trigonal ordered Mg0.25Zn0.75S [P3m1], same cell size and shape as MgCd3S4; HSE06; calculated band gap: 2.6 eV [measured: Mg0.25Zn0.75S (alloy, P63mc): band gap 3.95 eV (film, 300 K, optical transmission)]
triclinic GaBr2I [P-1], pressure: 8 GPa; HSE06+D3; cell volume per atom: 26 Å3/atom
hexagonal LaCuO2 [P63/mmc]; rev-vdW-DF2 (remark: doubtful: it includes the strain energy of another functional's geometry); enthalpy of formation: -2.5 eV per atom
SrZnGaGe2 [I-4m2]; PET-MAD-S 1.6 (machine-learned potential) (remark: doubtful: it relaxed to a cell whose proportions differ from the given one's by over 8%); cell volume per atom: 21 Å3/atom